Simulation summary

| Compound | Space group | Case | Functional | Result | experiment |
|---|---|---|---|---|---|
| AlBPSb | No. 156 | at 6 GPa | r²SCAN | V/N 18.4 Å³/atom | - |
| YB6 | No. 221 | at 5 GPa | LDA | N(E) within ~0.2 eV of EF 0.118 states/eV per atom | - |
| ordered Sn0.75Si0.25C | No. 215 | - | WC | theoretical bandgap energy 1.63 eV | - |
| defect chalcopyrite HgGa2S4 | I-4 | - | LDA | V/N 21.6 Å³/atom | volume = 22.21 Å³/atom (diffraction) |
| C15 CaAl2 | Fd-3m | - | PBEsol | a 7.943 Å; density 2.493 g/cc; average distance from each atom to its closest neighbor 2.970 Å | a = 8.04 Å (C15 (Cu2Mg type), diffraction), density = 2.405 g/cm³ (X-ray density) |
| BaLiAs | No. 187 | - | r²SCAN | V/N 27.1 Å³/atom | - |
| TiZrN2 | P-6m2 | on the lattice of HfZrN2 | WC | N(E) within ~0.2 eV of EF 0.319 states/eV per atom | - |
| strontiofluorite (SrF2) | - | - | PBE+D3(BJ) | theoretical min. direct gap 7.047 eV | - |
| wurtzite GaP | No. 186 | - | PBEsol | elastic Debye temperature θD 429.7 K | GaP (zincblende, F-43m): Debye temperature = 460 K (0 K) |
| 4H-Ag | - | - | PET-OMAD-S (machine-learned potential) | V/N 16.6 Å³/atom | volume = 18.04 Å³/atom (diffraction) |
| fcc NbH2 | - | - | PBEsol | dimensionless electron–phonon coupling λel-ph 0.396; conduction-electron mean free path at 300 K 7.556 nm | - |
| zinc-blende GaAs | F-43m | +3% biaxial strain in the (111) plane, other dimensions held | GFN1-xTB (tight binding) | strain energy per atom 16.95 meV atom⁻¹; mean in-plane stress σ∥ (positive = tensile) 3.491 GPa | - |